{"formula": "HgAg2GeSe2Te2", "sg": "C2", "xc": "LDA", "remark": "doubtful: it includes the strain energy of another functional's geometry", "energy relative to the Fmm2 order [meV/atom]": -6.301}
{"formula": "MnPbBaO4", "sg": "I4mm", "xc": "r2SCAN", "hole mass (harmonic mean over directions) [m_e]": 0.796}
{"formula": "NiCoSi4", "sg": "Pmmn", "case": "under biaxial strain of -3% in the (100) plane", "xc": "r2SCAN", "longest distance from Co to its first shell of neighbours [Å]": 2.300, "strain normal to the (100) plane [%]": 2.251}
{"formula": "Sc3Ir2Mg3", "sg": "P-62m", "xc": "r2SCAN+SOC", "formation energy [eV per atom]": -0.5}
{"formula": "NbTlBa2O6", "sg": "R-3", "xc": "DD-r2SCANH", "calculated smallest direct gap [eV]": 4.531}
{"formula": "AlIr4Nb2Ti", "sg": "R-3m", "xc": "MS2", "remark": "doubtful: it includes the strain energy of another functional's geometry", "formation energy [eV per atom]": -0.5}
{"formula": "AgCsC2", "sg": "P4_2/mmc", "xc": "r2SCAN", "hole mass (harmonic mean over directions) [m_e]": 1.195, "median energy of the optical transitions [eV]": 6.909}
{"formula": "AlN", "sg": "Fm-3m", "case": "[001] axis strained uniaxially by +0.75%", "xc": "WC", "hole mass (harmonic mean over directions) [m_e]": 0.668}
{"formula": "Zn2MnSrBaAs2O2", "sg": "I4mm", "case": "under biaxial strain of -0.5% in the (001) plane", "xc": "r2SCAN", "calculated band gap [eV]": 0.0}
{"formula": "AlInPAs", "sg": "Cm", "xc": "PBEsol", "calculated band gap [eV]": 1.0}
{"formula": "Be2Ge2PSbAs2", "sg": "C2", "xc": "r2SCAN", "calculated band gap [eV]": 0.6}
{"formula": "AgAlS2", "sg": "P42/m", "measured": "AgAlS2 (P3m1): volume = 18.14 Å³/atom (diffraction)", "xc": "PET-MAD-S 1.6 (machine-learned potential)", "volume [Å³ per atom]": 27}